First-principles data

ZnCoSe₂ (#115) by r2SCAN+rVV10 => calculated bandgap 1.2 eV
rutile NbO2 (P42/mnm) by TASK => calculated bandgap 0.0 eV; vs observed: NbO2 (I41/a): band gap 0.88 eV
Si2H2Cl4 (P21/c) by HSE06+D3 => calculated bandgap 5.9 eV
Sc₂MnRuCo₄C₂ (#139) by GGA-PBEsol => calculated bandgap 0.0 eV
HfTiMo₂N₂ (#6) by LAK => calculated bandgap 0.0 eV
FeCo2Ni (I-4m2), -1.6% biaxial strain in the (001) plane by PBEsol+DMFT => calculated bandgap 0.0 eV
KCN (#160), under 20 GPa by GGA-PBEsol => calculated bandgap 3.5 eV
AgAlSe₂ (#156) by HSE => calculated bandgap 1.9 eV; vs observed: AgAlSe2 (I-42d): band gap 2.7 eV (powder, diffuse reflectance)